Simulation summary

DFT-LDA predicts that Pb2ScBiO6 [R-3] (+0.75% uniaxial strain along [0001]) has a calculated energy gap of 1.41 eV. GGA-PBEsol gives Pt7Co [Fm-3m, #225] (under biaxial strain of -1% in the (001) plane) (remark: doubtful) a density of states within about 0.2 eV of the Fermi energy of 1.437 states/eV per atom and a magnetocrystalline anisotropy energy (positive for an easy axis) of 0.027 meV atom⁻¹. TM predicts that Ni3Ca2As [R-3m, #166] (remark: doubtful: it includes the strain energy of another functional's geometry) has a formation energy of -0.36 eV atom⁻¹. PBEsol+DMFT predicts that CrNb2Ti2N5 [R-3m, #166] (ordered, space group R-3m, 43% unlike pairs) has a highest long-lived on-site d-electron moment in the paramagnetic (PM) phase of 2.255 Bohr magnetons and a max. instantaneous d moment of 2.654 Bohr magnetons. GGA-PBEsol gives NiKO6I [P312, #149] (ε = +2.4% along [0001], all other strain components zero) an optical transition energy (median) of 3.367 eV, a strain energy of 0.936 meV atom⁻¹ and a tension-positive uniaxial stress of 1.270 GPa. PET-OMAD-S (machine-learned potential) predicts that TaKN2 [Fd-3m, #227] has a formation energy of -0.89 eV atom⁻¹. HSE predicts that Ni2SrSb2 [I4/mmm, #139] has a calculated energy gap of 0.00 eV. r²SCAN predicts that Sc2Y2O [P4/mmm, #123] (P = 4 GPa) has a density of states within about 0.2 eV of the Fermi energy of 0.984 states/eV per atom. GGA-PBEsol gives TlCsF2 [Amm2, #38] (remark: doubtful) a hole effective mass (harmonic mean over directions) of 0.823 m0. EAM (force field) predicts that Mo3Ta4 [R3m, #160] has a V/N of 16.9 A^3/atom. In experiments on Li (Im-3m), a = 3.51 Å (bcc, 298 K) and the density is 0.534 g/cm³ (at STP). GGA-PBEsol predicts that lithium metal [Im-3m, #229] has a lattice constant a of 3.427 Å, a mass density of 0.573 g/cm3, a mean nearest-neighbour distance of 2.968 Å and a shortest Li nearest-neighbor distance of 2.968 Å. Experiment gives unstrained UPSe (P4/nmm) a volume of 21.30 Å³/atom (diffraction). MACE-MPA-0 (machine-learned potential) predicts that UPSe [P4/nmm, #129] (+0.8% [001] uniaxial strain) has a V/N of 20.3 A^3/atom. GGA-PBEsol gives PtAgB [P-3m1, #164] (-2% [11-20] uniaxial strain) (remark: doubtful: the cells may differ in a second way, such as a distortion that only some of them made, so their differences needn't come from the stated change) a density of states within about 0.4 eV of the Fermi energy of 0.375 states/eV per atom. As measured, CrLiTe2 (P-3m1) has an ordered moment of 2.36 μB (for Cr, 4 K, neutron powder diffraction). LDA+U predicts that CrLiTe2 [P-3m1, #164] (++− spin pattern) has a max. atomic spin moment m_s of 3.491 Bohr magnetons and an energy relative to the ferromagnetically initialized state of -6.484 meV per Cr atom. DFT-LDA gives CdScCsCl6 [P312, #149] a calculated energy gap of 3.43 eV. GLLB-SC predicts that PNO [Cc] has a calculated minimum direct band gap of 8.841 eV. GGA-PBEsol gives Mg2VO3 [C2/m] a net magnetic moment μ of 0.00 μB/atom. G0W0+BSE gives KCs2HS2O8 [C2/m, #12] (lattice fixed to that of Cs2KHSe2O8) a binding energy E_bind of the lowest momentum-direct exciton of 1.482 eV and a refractive index n at 589 nm with electron-hole interaction of 1.517. GGA-PBEsol predicts that Zr2Ag2Mg3Sn [Fmmm] has a K_0 of 82 GPa. DFT-LDA predicts that Al5Co4Ti [P4/mmm, #123] has a density of states within about 0.2 eV of the Fermi energy of 0.465 states/eV per atom. HSE predicts that Ni6PtPd3 [Pm, #6] (ordered, space group Pm, 18% unlike pairs) has a density of states within about 0.4 eV of the Fermi energy of 0.316 states/eV per atom, a spin polarization P close to the Fermi level of -30.66 % and a max. atomic spin moment m_s of 1.294 Bohr magnetons. mBEEF gives Ru3W [Imm2, #44] a calculated energy gap of 0.00 eV. HSE predicts that brownmillerite Sr2In2O5 [Ima2] (-1% uniaxial strain along [010]) has a calculated energy gap of 2.35 eV. Measurements on unstrained Nb3Si (Pm-3m) find a volume of 18.79 Å³/atom (diffraction). OFR2 gives A15 Nb3Si [Pm-3n] (-2.25% biaxial strain in the (001) plane) a V/N of 15.9 A^3/atom.